At the DFT (PBEsol) level, ScYN2 (P3m1) shows a lowest optical phonon at the zone centre (negative if imaginary) of 225.4 cm⁻¹, a mean electronic relative permittivity of 7.230 and a long-wavelength refractive index (mean over directions) of 2.689.
At the HSEsol level, silicon carbide (P3m1) shows a calculated smallest direct gap of 3.863 eV. Experimentally, SiC (3C, F-43m) has a smallest direct gap of 6.0 eV (298 K).
At the DFT (PBE) level, IrPtNi2Si4 (Pm) shows a density of states within about 0.2 eV of the Fermi level of 0.240 states/eV per atom.
At the GFN1-xTB (tight binding) level, Ga3Al3As5Sb (P3m1) (remark: without LO-TO splitting) shows a highest zone-center phonon of 350 cm-1.
According to DFT (PBEsol), FeB-type YNi (Pnma) (+2.25% biaxial strain in the (100) plane) has a longest distance from Ni to its first shell of neighbours of 2.537 Å and a strain normal to the (100) plane of -2.809 %.
At the DFT (PBEsol) level, ordered Hf0.5Zr0.5O2 (Pmmn) (under uniaxial strain of +3% in the [010] direction) shows a volume of 11.1 Å³/atom.
According to DFT (LDA), TaMoS2Se2 (P-6m2) (+3% biaxial strain parallel to (0001)) (remark: doubtful: the average over energy may be far from the value at the Fermi level itself, and can even change the other way) has a density of states within about 0.2 eV of the Fermi level of 0.444 states/eV per atom.
At the PET-OMAD-S (machine-learned potential) level, nitratine (sodium nitrate) (-1.2% biaxial strain parallel to (0001)) shows a volume of 12.4 Å³/atom. Experimentally, unstrained NaNO3 (R-3c) has a volume of 12.28 Å³/atom (diffraction).
According to PET-OMat-S+D3(BJ) (machine-learned potential), Al2PCl2Br (P2/m) has a bulk modulus of 14 GPa.
According to PBEsol+D3(BJ), gallium antimonide has a bulk modulus of 56 GPa. Measurements on it find a bulk modulus of 57 GPa (zincblende).
According to PBE+D3(BJ), WTaS4 (P-6m2) has a density of states within about 0.2 eV of the Fermi level of 0.388 states/eV per atom.
At the hybrid DFT (HSE06) level, manganese telluride (Fm-3m) (ferromagnetic) shows a calculated band gap of 0.00 eV. Experimentally, MnTe (B8, P63/mmc) has an optical gap of 1.3 eV.